[HSE06 hybrid DFT] (111) Cu3Sn surface [Pm-3m, cubic], 8.8 Å thin film: theoretical energy band gap = 0.00 eV; vs observed: bulk Cu3Sn (Cmcm): band gap 0 eV (metallic, no gap)
[HSE06 hybrid DFT] (001) Y3Fe4Ga4 surface [I-43m, cubic], 10.9 Å thin film: theoretical energy band gap = 0.00 eV